Computed values

cubic BaZrO3 in Pm-3m, +1% uniaxial strain along [111], other dimensions held by DFT (PBE) (remark: without LO-TO splitting) -> highest Γ-point phonon frequency 462 1/cm [measured: unstrained BaZrO3 (cubic perovskite, Pm-3m): highest zone-centre phonon 516 cm⁻¹ (single crystal, infrared reflectivity with Kramers-Kronig analysis)]
Fe2Co2Ni in C2/m by DFT (PBE) -> magnetic moment per atom 1.83 Bohr magnetons per atom
ZrGeO4 in P2_1 by r2SCAN meta-GGA -> m_e* 0.58 m_e
TiPtSe4 in P-3m1, +2% biaxial strain in (0001), no Poisson relaxation by rev-vdW-DF2 -> electronic DOS in a window of about ±0.2 eV centered on the Fermi energy 0.315 states/eV per atom, E(ε) − E(0) 8.430 meV atom⁻¹, average in-plane normal stress (+ tensile, − compressive) 3.107 GPa
ScGaN2 in P3m1, +1.5% biaxial strain in the (11-20) plane by DFT-LDA (remark: doubtful) -> harmonic mean of the directional hole effective masses 2.326 m_e
AgAu5AlSn in R3m by r2SCAN meta-GGA (remark: doubtful: it includes the strain energy of another functional's geometry) -> formation energy -0.04 eV atom⁻¹
Hg2OI in C2/c, ε = +1.6% along [100], all other strain components zero by PBE+D3(BJ) -> E(ε) − E(0) 2.059 meV atom⁻¹, uniaxial tensile stress (negative in compression) 1.628 GPa
AlGaP2Se8 in C2 by DFT (PBEsol) -> transverse sound velocity v_t of the polycrystalline aggregate 1.766 km/s, Debye temperature (elastic) 199.9 K
HfPtS2Se2, sheet, +1.6% biaxial strain in its plane by PBE0@PBE (remark: doubtful) -> electron affinity χ 4.72 eV
SnBiSbTe4, nanosheet, isotropic in-plane strain of +1% by DFT (PBE) -> ionization potential 5.05 eV
Cd4S2TeSe in P4mm by DFT (PBE) -> density of states at the Fermi energy 0.130 states/eV per atom
AlB3N4 in Imm2 by PET-MAD-S 1.6+D3(BJ) (machine-learned potential) -> cell volume per atom 10.2 Å3/atom
Zn2LaTaN4 in I-4m2 by DFT (PBEsol) -> calculated density 8.150 g/cm3, nearest-neighbor distance averaged over all atoms 2.153 Å, a-axis length 4.337 Å, c-axis length 10.98 Å, avg. 1NN shell distance (Zn site) 2.328 Å
AlN by r2SCAN meta-GGA (remark: doubtful: it includes the strain energy of another functional's geometry) -> relative energy vs. the sphalerite-type polymorph -24.95 meV atom⁻¹
ordered PbSe0.5Te0.5 in R-3m, using the Hg2SeTe cell parameters by DFT (PBE) -> nearest-neighbor distance averaged over all atoms 2.956 Å, average of the 6 shortest interatomic distances from the Pb site 2.990 Å
CoNiF4 in Cmmm by LDA+U -> largest atomic spin magnetic moment 2.668 μ_B